Computed values

- wurtzite InSb (space group P63mc): r²SCAN+rVV10 bulk modulus B_0 45 GPa; vs experimental value: InSb (zincblende, F-43m): bulk modulus 45.6 GPa (ultrasonic)
- TiMoCN (space group R3m, #160): MACE-MPA-0 (machine-learned potential) bulk modulus B_0 253 GPa
- GaAl₅P₃As₃ (space group P3m1, #156): GFN1-xTB (tight binding) bulk modulus B_0 67 GPa
- SiGe (space group P6₃/mmc, #194): DFT-PBEsol bulk modulus B_0 82 GPa
- Mo₆PtSi (space group Pm3̄, #200): PET-OMAD-S (machine-learned potential) bulk modulus B_0 260 GPa
- defect chalcopyrite cadmium gallium selenide: DFT-PBE bulk modulus B_0 32 GPa; vs experimental value: bulk modulus 41.5 GPa (experimental value quoted from Grzechnik et al.)
- dhcp Pd (space group P63/mmc): DFT (r2SCAN) bulk modulus B_0 185 GPa; vs experimental value: Pd (fcc, Fm-3m): bulk modulus 189 GPa
- GeTiO₄ (space group F4̄3m, #216): DFT-PBE bulk modulus B_0 97 GPa